First-principles data

trigonal Ga1 S1 Se1 Tl1 (space group P3m1) by PBEsol+D3 (remark: doubtful: it includes the strain energy of another functional's geometry) -> enthalpy of formation -0.38 eV per atom
monoclinic ordered Ta0.5Nb0.5P2 (space group Cm) by PET-OMat-S (machine-learned potential) -> G_H 88.57 GPa, Hill-averaged Young's modulus 219.1 GPa, ν_H 0.237, polycrystalline longitudinal sound velocity 6.151 km/s, polycrystalline transverse sound velocity 3.611 km/s, Θ_D (elastic) 470.9 K
W2TiVS5Te3 (space group Cm) by r²SCAN+D3(BJ) -> density ρ 6.755 g/cm3, avg. NN distance r_NN 2.461 angstrom, a-axis lattice constant 25.80 angstrom, cell length b 3.340 angstrom, c-axis lattice parameter 5.811 angstrom, β angle of the conventional unit cell 97.56 °
monoclinic Hf1 S5 Se1 Sn2 (space group Cm) by PET-OMAD-S+D3(BJ) (machine-learned potential) -> average volume per atom 21.4 Å³ per atom
ZrTiN2 (space group Pm), Mo substituting for Ti (site 1 of 3), 1 in 6 by r²SCAN -> electronic DOS in a window of about ±0.4 eV centered on the Fermi energy 0.395 states/eV per atom
trigonal O8 Si2 Sn1 Ti1 (space group P3) by HSE (remark: doubtful: it includes the strain energy of another functional's geometry) -> alloy formation enthalpy from the P321 parent compounds TiSiO4 and SnSiO4 0.294 meV/atom
AlB2-type ThAl2, (11-20) facet, t_film = 11.0 Å by GGA-PBEsol -> E_vac − E_F 4.10 eV
tetragonal Cu1 O1 (space group P4_2/mmc), (101) facet, t_film = 5.0 Å by vdW-DF-cx (remark: doubtful: it includes the strain energy of another functional's geometry) -> γ_surf 0.80 J m-2
CrB-type CaSi (space group Cmcm), (001) surface, 9.7 Å film by PBE+D3(BJ) (remark: doubtful) -> electronic DOS in a window of about ±0.2 eV centered on the Fermi energy 0.239 states/eV per atom
B4C2SeS, sheet by DFT-LDA (remark: doubtful) -> IP 4.28 eV
LiSb (space group P4/mmm) by TPSS (remark: doubtful) -> electronic DOS in a window of about ±0.4 eV centered on the Fermi energy 0.334 states/eV per atom
CsKBr2 (space group R-3m) by PET-MAD-S 1.6+D3(BJ) (machine-learned potential) -> enthalpy of formation -2.17 eV per atom
orthorhombic N3 Sc2 Y1 (space group Immm) by HSE -> computed lowest direct bandgap 1.621 eV
A-type Y2O3 (space group P-3m1), neutral Y vacancy (VY), +1% biaxial (0001) strain, 30-atom supercell, O-rich conditions by SevenNet-0 (machine-learned potential) -> defect formation enthalpy ΔH_f 3.38 eV
monoclinic Li2SO4 by r²SCAN -> a-axis lattice constant 8.442 angstrom, cell length b 4.945 angstrom, c-axis lattice parameter 8.213 angstrom, density ρ 2.236 g/cm3, avg. NN distance r_NN 1.604 angstrom, β angle of the conventional unit cell 107.7 °; vs experiment: a = 8.474 Å (diffraction, on the paper's own axes), density 2221 kg/m³ (monoclinic, 298 K)
gamma-MoC, (11-20) facet, t_film = 4.3 Å by GGA-PBEsol -> E_vac − E_F 4.30 eV; vs experiment: MoC (phase not stated): work function 3.8 eV
Cu3Au-type MnPt3, Cr substituting for Mn (CrMn), 1-in-8 replacement by r²SCAN -> electronic DOS in a window of about ±0.4 eV centered on the Fermi energy 0.758 states/eV per atom, DOS spin polarization near E_F 21.84 %, total spin moment m_s of the cell 35.53 μ_B, largest local spin magnetic moment μ_spin 4.117 μ_B
tetragonal ordered In0.8Ga0.2Sb (space group I-4m2), (100) facet, t_film = 9.3 Å by HSE -> IP 4.86 eV
Co (space group Fd-3m), (001) surface, 4.3 Å film by GGA-PBE -> magnetic moment per atom 1.83 μB/atom
Pd3B (space group Pnma), (001) surface, 9.7 Å film by r²SCAN+rVV10 -> E_vac − E_F 5.01 eV
trigonal Cs1 I2 Tl1 (space group P-3m1), (10-10) facet, t_film = 9.0 Å by HSE06@PBE -> computed lowest direct bandgap 3.784 eV
tetragonal ordered Sn0.5Ge0.5O2 (space group I4_1md), (110) facet, t_film = 4.6 Å by DFT-LDA -> IP 8.50 eV
cubic Cu3 O4 (space group Fd-3m) by GGA-PBEsol (remark: doubtful: it includes the strain energy of another functional's geometry) -> enthalpy of formation -0.48 eV per atom
CoNiTi2O6 (space group R3), neutral Ti vacancy (site 2 of 2), 40-atom cell by GGA-PBEsol (remark: not the ground state) -> mean outward NN displacement Δr around the defect 0.166 angstrom, maximum displacement of a host atom from its unrelaxed position 0.237 angstrom
tetragonal LaC2 (space group I4/mmm), neutral C interstitial, 24-atom cell by r²SCAN -> electronic DOS in a window of about ±0.4 eV centered on the Fermi energy 0.329 states/eV per atom
Si6 Ta2 W1, film with its surfaces parallel to the (001) planes, thickness ≈ 13 Å, indexed as {0001} in the underlying hexagonal cell, Hf substituted for the outermost Ta by RPBE -> computed electronic band gap 0.00 eV
CdZnSSe (space group P3m1) by GGA-PBE -> computed maximum gap around the Fermi energy 0.742 eV, computed gap between the highest occupied and lowest unoccupied levels 0.742 eV; vs experiment: Cd0.5Zn0.5S0.5Se0.5 (wurtzite, P63mc): band gap 2.43 eV (film, 300 K, optical transmission)
Pb2Mg4I11Br (space group Pm) by TPSS (remark: doubtful: it includes the strain energy of another functional's geometry) -> enthalpy of formation -1.05 eV per atom
trigonal C1 N3 Ta2 W2 (space group P3m1) by GGA-PBEsol (remark: without LO-TO splitting) -> highest Γ-point phonon frequency 714 cm-1
rhombohedral Na1 S2 Y1 (space group R-3m), Cd substituting for Na (CdNa), 1-in-7 replacement by GGA-PBE -> substitution energy E_sub 2.66 eV
orthorhombic ordered AlSe0.5S0.5 (space group Pmn2_1), (100) facet, t_film = 9.4 Å by r²SCAN (remark: doubtful: it includes the strain energy of another functional's geometry) -> γ_surf 0.68 J m-2
C54 TiSi2, at a (001) biaxial strain of +2.4% by GGA-PBE -> electronic DOS in a window of about ±0.4 eV centered on the Fermi energy 0.370 states/eV per atom